Calculations on the (10-10) surface of Mg4NiAu2 [R-3m] (5.2 Å film) with rMS-RPBEl yield a work function of 3.62 eV.
With r²SCAN+SOC, we obtain for a neutral Y vacancy (next to 1 Bi, 7 Mg and 6 Y) in Mg5Y6Bi [Immm] (24-atom cell) a density of states within about 0.4 eV of the Fermi level of 0.839 states/eV per atom.
With RS-DDH, we obtain for Ir_Ru in calcium ruthenium oxide (CaRuO4) [I41/amd] (1 in every 8 substituted) a calculated widest gap near the Fermi level of 2.208 eV, a calculated gap between filled and empty levels of 2.208 eV, a net spin moment of the cell of 1 μB and a largest spin moment on one atom of 0.910 μB.
Calculations on Pb substituting for Ga in Ta4GaTe4Se4 [F-43m] (1 in 4) with DFT (PBEsol) yield a substitution energy of 1.86 eV.
Calculations on a neutral Sb vacancy (site 7 of 7) in Ga2Al5Sb7 [R3m] (42-atom cell, from the pure elements) with hybrid DFT (HSE06) (remark: doubtful: it includes the strain energy of another functional's geometry) yield a formation energy of 4.10 eV.
Calculations on the (100) surface of MnFe3Co [Imm2] (6.0 Å film) with DFT (PBEsol) (remark: doubtful) yield a density of states within about 0.2 eV of the Fermi level of 1.399 states/eV per atom, a spin polarisation near the Fermi level of -13.03 % and a largest spin moment on one atom of 3.189 μB.
Calculations on a (010) slab of rubidium copper zirconium sulfide (Rb2Cu2ZrS4) [C2/m] (3.8 Å slab) with r²SCAN+rVV10 yield an ionization potential of 3.97 eV.
Calculations on strontium zinc oxide (SrZnO2) [P3121] with MS1 yield a hole mass (harmonic mean over directions) of 2.571 m_e.
With DFT (r2SCAN), we obtain for V_Ti^{×} (14-fold site) in titanium aluminum phosphide (Ti6Al2P) [P-62m] (supercell of 54 atoms) (remark: doubtful: the result may have an error that comes from the set-up or the analysis) a mean outward shift of the defect site's first shell of neighbours of -0.123 Å.
With PET-MAD-S 1.6 (machine-learned potential), we obtain for MgAg2I4 [I-42m] a shear modulus (Hill average) of 5.24 GPa, a Young's modulus (Hill average) of 13.88 GPa, an elastic constant C11 of 17.28 GPa, an elastic constant C12 of 9.48 GPa, an elastic constant C13 of 12.04 GPa and an elastic constant C33 of 17.27 GPa.
With HISS, we obtain for cubic perovskite SrFeO3 a net magnetic moment of 0.80 μB per atom. Experiment gives it a saturation moment per atom of 0.7 μB (in a saturating field, 4 K, pulsed-field magnetization along [111]).
Calculations on Hf9Se2S16 [C2/m] (middle pair) with rSCAN (remark: doubtful: it includes the strain energy of another functional's geometry) yield an interaction energy of the pair (negative for attraction) of -0.010 eV.
Calculations on Ca2ZnTeO6 [R3] with hybrid DFT (HSE06) yield a calculated widest gap near the Fermi level of 3.922 eV and a calculated gap between filled and empty levels of 3.922 eV.
Calculations on V_Al^{×} (site 2 of 2) in GaAl3P2As2 [Amm2] (supercell of 32 atoms) with DFT (r2SCAN) yield a mean outward shift of the defect site's first shell of neighbours of -0.086 Å and a largest shift of a host atom of 0.214 Å.
Calculations on Y_Mg in geikielite (MgTiO3) [R-3] (1 in every 8 substituted) with PBEsol+DMFT (remark: doubtful: differences from other cells or methods may come from unequal k-meshes, smearings or other settings) yield a largest lasting moment of a d shell in the paramagnet of 0.814 μB and a largest instantaneous moment of a d shell of 1.370 μB.
With hybrid DFT (HSE06), we obtain for CdZn3Se3Te [R3m] a hole mass (harmonic mean over directions) of 0.292 m_e.